{"compound": "Ag", "method": "r2SCAN", "atomic volume [Å^3/atom]": 17, "measured": "volume 16.87 Å³/atom (diffraction)"}
{"compound": "TiVC2", "space_group": "P4/mmm", "method": "r2SCAN", "direction-averaged ρλ [10⁻¹⁶ Ω m²]": 9.248, "ρλ perpendicular to the c-axis [10⁻¹⁶ Ω m²]": 10.14, "ρ0λ along c [10⁻¹⁶ Ω m²]": 7.864, "νH": 0.200, "polycrystalline longitudinal sound velocity [km s⁻¹]": 10.39, "shear sound speed (polycrystalline) [km s⁻¹]": 6.364}
{"compound": "ceria (CeO2)", "space_group": "No. 225", "system": "-1% (001) biaxial strain", "method": "SevenNet-0 (machine-learned potential)", "atomic volume [Å^3/atom]": 13, "measured": "unstrained CeO2 (Fm-3m): volume 13.20 Å³/atom (diffraction)"}
{"compound": "antiperovskite K3OI", "system": "external pressure of 2 GPa", "method": "PBEsol", "frequency of the lowest Γ-point optical mode (negative values denote imaginary frequencies) [1/cm]": 79.74, "Tr(κL)/3 at 300 K [W m⁻¹ K⁻¹]": 1.069, "lattice thermal conductivity (κxx + κyy + κzz)/3 at 300 K with one isotope per element [W m⁻¹ K⁻¹]": 1.073}